DFT results

formula  space group  case  method  remark  result  experiment
Co5Ge  Amm2, #38  -  HSE06  -  largest spin moment on one atom 2.026 μB  -
AgMnO2  C2/m, #12  -1% biaxial strain in the (100) plane  mBEEF  not the ground state  largest spin moment on one atom 3.727 μB  -
MnSb2O6  P-31m  -  PBEsol  -  largest spin moment on one atom 4.355 μB  MnSb2O6 (P321): ordered moment 4.12 μB (for Mn, 6 K, neutron powder diffraction)
CoTi  P4/mmm, #123  on the lattice of CoMn  LDA  -  largest spin moment on one atom 0.105 μB  -
Cs2SrFeO6  Fm-3m  -  PBEsol  not the ground state  largest spin moment on one atom 2.064 μB  -
NiSiO3  R-3, #148  -0.75% uniaxial strain along [0001]  PBEsol+U+SOC  -  largest spin moment on one atom 1.754 μB; largest orbital moment on one atom, in size 0.172 μB  -
PbFe2I6  C2/m, #12  -  rVV10  -  largest spin moment on one atom 3.448 μB  -
VPbO2  R-3m, #166  +2% uniaxial strain along [11-20], other dimensions held  HSE06  -  largest spin moment on one atom 1.681 μB  -
RuAlO4  P21/c  -  HSE06  -  largest spin moment on one atom 0.619 μB  -
LiRuF6  P312, #149  +1.2% biaxial strain in the (0001) plane  r2SCAN-L  -  largest spin moment on one atom 2.082 μB; energy relative to the unstrained cell -0.097 meV/atom; mean in-plane stress, positive in tension 0.796 GPa  -
Cs3RbNi2O4  Amm2  -  PBEsol+U  -  largest spin moment on one atom 1.452 μB  -
PtNO2F6  Cmmm  at 6 GPa  HSE06+D3(BJ)  -  largest spin moment on one atom 0.487 μB  -
MgNiO2  Pmmm  -  r2SCAN+SOC  -  largest spin moment on one atom 1.543 μB; largest orbital moment on one atom, in size 0.077 μB  -
MnTe  F-43m  -  r2SCAN  -  largest spin moment on one atom 4.642 μB  MnTe (NiAs type, P63/mmc): ordered moment 5 μB (for Mn)
Tl2MnSnTe4  I-42m, #121  -  r2SCAN  -  largest spin moment on one atom 4.517 μB  -
Ni2SiO4 spinel  -  -1.5% biaxial strain in the (111) plane  r2SCAN0  doubtful  largest spin moment on one atom 1.767 μB  unstrained Ni2SiO4 (Pnma): ordered moment 2.03 μB (for Ni, 2 K, neutron powder diffraction)